First-principles data

Task: estimate the HSE06+BSE result for C2HgN2O2 (C2/m).
Answer: binding energy Eb of the lowest-energy direct exciton 1.524 eV

Task: estimate the G0W0+BSE result for β-acetonitrile (C2H3N) (at p = 4 GPa).
Answer: binding energy Eb of the lowest-energy direct exciton 2.738 eV, first bright exciton energy EX 7.716 eV and BSE refractive index at 589 nm 1.638

Task: estimate the HSE06+BSE result for 1T-HfS2 (P-3m1) (-1% uniaxial strain along [0001]).
Answer: binding energy Eb of the lowest-energy direct exciton 0.264 eV and first bright exciton energy EX 2.480 eV

Q: What does HSE06+BSE give for reidite (zirconium silicate) (I41/a) (at p = 4 GPa)?
A: The binding energy Eb of the lowest-energy direct exciton is 0.782 eV, the first bright exciton energy EX is 5.417 eV, the energy at which optical absorption first reaches 10 per micrometre is 5.285 eV, the R(589 nm) is 12.72 % and the refractive index at 589 nm is 2.109.
When ZrSiO4 (zircon) at ambient pressure is measured, the refractive index is 1.923 (at 589 nm, birefringent).

Q: What does HSE06+BSE give for CBrN (I4mm)?
A: The binding energy Eb of the lowest-energy direct exciton is 3.040 eV, the first bright exciton energy EX is 3.780 eV and the BSE refractive index at 589 nm is 1.723.

Task: estimate the HSE06+BSE result for β-tellurium trioxide (-2.4% strain along [0001], no Poisson relaxation).
Answer: binding energy Eb of the lowest-energy direct exciton 0.386 eV and BSE refractive index at 589 nm 2.153

Q: What does HSE06+BSE give for Mo2AgScO8 (P-3m1)?
A: The binding energy Eb of the lowest-energy direct exciton is 1.483 eV, the first bright exciton energy EX is 3.850 eV and the BSE refractive index at 589 nm is 2.066.

Task: estimate the HSE06+BSE result for lithium aluminate (P63/mmc) (at p = 12 GPa).
Answer: binding energy Eb of the lowest-energy direct exciton 0.650 eV, first bright exciton energy EX 5.489 eV and BSE refractive index at 589 nm 1.763
When LiAlO2 (phase not stated) at ambient pressure is measured, the refractive index is 1.6038 (at 589 nm, least principal value).

Task: estimate the HSE06+BSE result for potassium uranate (I4/mmm) (remark: doubtful).
Answer: binding energy Eb of the lowest-energy direct exciton 1.763 eV and first bright exciton energy EX 3.223 eV

Task: estimate the HSE06+BSE result for Ta2Mg2O7 (C2/m).
Answer: binding energy Eb of the lowest-energy direct exciton 1.177 eV, first bright exciton energy EX 4.408 eV, energy at which optical absorption first reaches 10 per micrometre 4.554 eV, R(589 nm) 10.81 % and refractive index at 589 nm 1.980

Q: What does HSE06+BSE give for CsICl6 (R-3) (under biaxial strain of -3% in the (0001) plane)?
A: The binding energy Eb of the lowest-energy direct exciton is 1.486 eV, the first bright exciton energy EX is 2.268 eV and the energy at which optical absorption first reaches 10 per micrometre is 2.254 eV.

Task: estimate the HSE06+BSE result for anatase TiO2 (I41/amd).
Answer: binding energy Eb of the lowest-energy direct exciton 0.360 eV, first bright exciton energy EX 3.674 eV, energy at which optical absorption first reaches 10 per micrometre 3.525 eV, R(589 nm) 19.20 % and refractive index at 589 nm 2.560
Experiment gives TiO2 (I41/amd) a refractive index of 2.49 (anatase, visible). Experiment gives TiO2 (I41/amd) an exciton binding of 0.18 eV (for the direct exciton, relative to the direct gap, at 20 K, by photoemission and ellipsometry, on an n-doped single crystal).

Task: estimate the G0W0+BSE result for AlSH (P1).
Answer: binding energy Eb of the lowest-energy direct exciton 0.899 eV, first bright exciton energy EX 3.029 eV and BSE refractive index at 589 nm 2.370

Task: estimate the HSE06+BSE result for CdRb2CsF5 (Immm) (under biaxial strain of -2.25% in the (100) plane).
Answer: binding energy Eb of the lowest-energy direct exciton 1.281 eV and BSE refractive index at 589 nm 1.557

Task: estimate the G0W0+BSE result for AlLiSiGeO6 (P2) (under biaxial strain of +1% in the (010) plane).
Answer: binding energy Eb of the lowest-energy direct exciton 1.289 eV, first bright exciton energy EX 6.868 eV and BSE refractive index at 589 nm 1.544

Task: estimate the HSE06+BSE result for Al2NaS3I (Cm).
Answer: binding energy Eb of the lowest-energy direct exciton 0.792 eV and BSE refractive index at 589 nm 2.189